[DFT (r2SCAN)] HfTa₂C (Cmcm): mean atomic volume = 15.9 Å³ per atom
[DFT (LDA)] wurtzite ZnSe (P63mc), -1.5% uniaxial strain along [11-20]: mean atomic volume = 21.7 Å³ per atom [experiment: unstrained ZnSe (P63mc): volume = 22.39 Å³/atom (diffraction)]
[DFT (r2SCAN)] Mg₆BiSbN (F4̄3m), (001)-plane biaxial strain: +1%: mean atomic volume = 19.9 Å³ per atom
[DFT-PBEsol] OsTlBr₆ (R3̄m), uniaxially strained by +0.75% along [112̄0]: mean atomic volume = 29.8 Å³ per atom
[DFT-PBEsol] Ga₆AlAs₆Sb (R3m), (112̄0)-plane biaxial strain: -1.5%: mean atomic volume = 23.1 Å³ per atom
[r²SCAN+D3(BJ)-ATM+SOC] C₄OS₅ (Pc), at 2 GPa: mean atomic volume = 16.2 Å³ per atom [experiment: C4OS5 (Pc) at ambient pressure: volume = 18.66 Å³/atom (294 K, diffraction)]
[HISS] TiRhCoCd (F4̄3m): mean atomic volume = 14.2 Å³ per atom
[DFT (LDA)] C12H8Br2AuN4 (P-1): mean atomic volume = 11.2 Å³ per atom
[hybrid DFT (HSE06)] Ir₇NiGe₄ (C2/m): mean atomic volume = 13.9 Å³ per atom
[TM] BaLa₂Ir (R3̄m), (0001)-plane biaxial strain: +0.5%: mean atomic volume = 39.6 Å³ per atom
[PBE+U] CsRb₂Co₃F₉ (C2): mean atomic volume = 16.6 Å³ per atom
[DFT (r2SCAN)] PdAuGa2 (P4/mmm): mean atomic volume = 15.7 Å³ per atom
[PET-MAD-S 1.6 (machine-learned potential)] TlSeS (P2₁/c): mean atomic volume = 29.3 Å³ per atom
[vdW-DF2] V₁₂W₂SiGe (Fm3̄): mean atomic volume = 14.5 Å³ per atom
[MACE-MPA-0 (machine-learned potential)] Co7Pd (P-6m2), -0.5% biaxial strain in the (10-10) plane: mean atomic volume = 11.5 Å³ per atom
[DFT (r2SCAN)] LaHfNbO₆ (P312): mean atomic volume = 14.2 Å³ per atom